DFT results

With DFT-LDA, we obtain for Hf2PtSi2 in C2/m (remark: doubtful: it includes the strain energy of another functional's geometry) an enthalpy of formation of -1.0 eV per atom.
Calculations on Pt2IrNiSi4 in Pm with GGA-PBEsol yield an enthalpy of formation of -0.7 eV per atom.
With r2SCAN meta-GGA, we obtain for Sc8AsPS4 in Amm2 an enthalpy of formation of -1.7 eV per atom.
With r2SCAN+rVV10, we obtain for SiC in P63/mmc an enthalpy of formation of 0.2 eV per atom. Measurements on SiC (F-43m) find a formation enthalpy of -73.1 kJ/mol (give or take 0.033, at 298 K).
Calculations on Eu3GaSn2Sb in Cmce with PBE+U yield an enthalpy of formation of -0.5 eV per atom.
With r2SCAN meta-GGA, we obtain for Ba2LiAg3Sn4 in P-4m2 an enthalpy of formation of -0.4 eV per atom.
With r2SCAN meta-GGA, we obtain for Co6NiGe4 in P3m1 (remark: doubtful) an enthalpy of formation of 0.0 eV per atom.
With N12, we obtain for TaW2Ti4Mo2 in C2/m (remark: doubtful: it includes the strain energy of another functional's geometry) an enthalpy of formation of 0.0 eV per atom.
Calculations on BeSnPBi in Cc with r2SCAN meta-GGA yield an enthalpy of formation of 0.0 eV per atom.
Calculations on Ba2CuAgSb2 in P-6m2 with WC (remark: doubtful: it includes the strain energy of another functional's geometry) yield an enthalpy of formation of -0.7 eV per atom.
Calculations on Ca2Se3 in P-1 with rMS-RPBEl yield an enthalpy of formation of -1.5 eV per atom.
Calculations on La6YSe8 in Fm-3m with HSE06 hybrid DFT yield an enthalpy of formation of -2.2 eV per atom.
Calculations on CsRbPdSe2 in C2/m (C2/m order with 43% unlike pairs) with PET-OMat-S (machine-learned potential) yield an enthalpy of formation of -0.9 eV per atom.
With GGA-PBEsol, we obtain for CaMn3SiGe3O12 in R-3 (remark: not the ground state) an enthalpy of formation of -1.8 eV per atom.
Calculations on CdHg4S3Te2 in Imm2 with mBEEF yield an enthalpy of formation of -0.3 eV per atom.
Calculations on BaBiO3 in P-1 with r2SCAN meta-GGA (remark: doubtful: it includes the strain energy of another functional's geometry) yield an enthalpy of formation of -2.0 eV per atom.